Computed values

At the DFT-r2SCAN level, Zn4Ta2O9 (P-3c1) ((0001) plane strained biaxially by -1%) shows a hole eff. mass (directional harmonic avg.) of 1.471 m₀, a strain energy of 2.429 meV per atom and a mean biaxial stress (tension positive) of -3.480 GPa. According to r2SCAN+D3(BJ), niobium disulfide (P6_3/mmc) (cell parameters taken from NbSe2) has a bulk modulus of 24 GPa. Experimentally, NbS2 (3-layer polytype, R3m) has a bulk modulus of 57 GPa (powder X-ray diffraction in a diamond anvil cell to 14 GPa). At the PW91 level, BaPbZr2O6 (Pmm2) shows a calculated band gap of 3.25 eV. At the DFT-PBEsol level, tetragonal tin monophosphide shows a formation energy from the elements of -0.07 eV/atom. At the PBE+D3(BJ) level, NaSbTe2 (P3m1) shows a calculated lowest direct bandgap of 0.496 eV. When NaSbTe2 (alloy, Fm-3m) is measured, the band gap is 0.47 eV. According to RPBE, Eu4Ag3InAs4 (P-6m2) (at 1 GPa) has a largest single-site spin moment (m_max) of 7.142 μB. At the MACE-MPA-0 (machine-learned potential) level, MgZnSe2 (Cm) shows a polycrystalline shear modulus in the Voigt-Reuss-Hill approximation of 19.61 GPa, an E_Hill of 51.94 GPa, a Poisson's ratio (Hill) of 0.324, a longitudinal sound speed in the polycrystalline material of 4.327 km/s, an aggregate shear-wave velocity VS of 2.206 km/s and an elastic Debye temperature θD of 250.0 K. At the SevenNet-l3i5 (machine-learned potential) level, AgNiCu2 (P4mm) shows a bulk modulus of 135 GPa. According to BLYP, a sheet of InGaSe2 (+2% biaxial strain in its plane) has a strain energy of 5.457 meV per atom and a mean in-plane 2D stress (positive = tensile) of 1.171 N/m. According to DFT-r2SCAN, Al4O5 (Cmcm) has a mean atomic volume of 10.2 Å3/atom. At the SevenNet-0 (machine-learned potential) level, ordered GeHf0.5Ti0.5O3 (I4mm) (remark: without LO-TO splitting) shows a highest phonon wavenumber at q = 0 (without LO–TO splitting) of 894 1/cm. At the DFT-PBE level, a sheet of indium monoselenide (+1.6% in-plane uniaxial strain perpendicular to the shortest lattice vector, other dimensions fixed) shows a conduction band minimum below the vacuum level of 4.68 eV. According to SCAN, ordered Ge1.5Si1.5N4 (Pm) ((001) plane strained biaxially by -0.75%) (remark: doubtful) has a hole eff. mass (directional harmonic avg.) of 1.441 m₀. According to DFT-PBEsol, ZrSnO4 (I-4m2) (remark: without LO-TO splitting) has a highest phonon wavenumber at q = 0 (without LO–TO splitting) of 694 1/cm. At the DFT-PBEsol level, a sheet of AgBiCl4 (cell parameters taken from NaBiCl4) (remark: without LO-TO splitting) shows a highest phonon wavenumber at q = 0 (without LO–TO splitting) of 240 1/cm. According to HSEsol, Li2BiSbO6 (P4/m) has a calculated lowest direct bandgap of 1.407 eV. At the DFT-PBE level, Y5Ni19B6 (P6/mmm) shows a formation energy from the elements of -0.48 eV/atom. According to revPBE, ordered SrHf0.5Ti0.5O3 (I4/m) (remark: doubtful: it includes the strain energy of another functional's geometry) has a formation energy from the elements of -3.04 eV/atom. At the DFT-HSE06 level, zinc-blende CdS (F-43m) (-0.5% biaxial strain in the (001) plane) shows a calculated band gap of 1.83 eV. In experiments on unstrained CdS (sphalerite, F-43m), the band gap is 2.42 eV (298 K). At the DFT-PBE level, rock-salt lanthanum monotelluride ((110) plane strained biaxially by -1.5%) shows a density of electronic states g(E) within roughly 0.2 eV on either side of the Fermi level of 0.710 states/eV per atom and a mean carrier speed at the Fermi energy of 6.197 10⁵ m/s. At the SevenNet-l3i5 (machine-learned potential) level, Pb2TiTaO6 (P4/mmm) (remark: without LO-TO splitting) shows a highest phonon wavenumber at q = 0 (without LO–TO splitting) of 605 1/cm. According to PET-MAD-S 1.6 (machine-learned potential), InAlBi2 (R3m) (on the lattice of InAlSb2) has an elastic modulus C44 of 17.69 GPa, a Poisson's ratio (Hill) of 0.349, a longitudinal sound speed in the polycrystalline material of 3.444 km/s, an aggregate shear-wave velocity VS of 1.659 km/s and an elastic Debye temperature θD of 174.6 K. At the DFT-PBEsol level, NaAgO (F-43m) shows a lowest q = 0 optical phonon frequency ν_opt (minus sign if imaginary) of 115.7 1/cm. At the DFT-PBEsol level, PtNi5Si3 (Amm2) (-1.2% biaxial strain in the (001) plane) shows a density of 9.215 g/cc, a mean distance to the closest neighbouring atom of 2.279 angstrom, a shortest bond length from Pt to its first coordination sphere of 2.339 angstrom and an εzz (z normal to the (001) plane) of 1.510 %.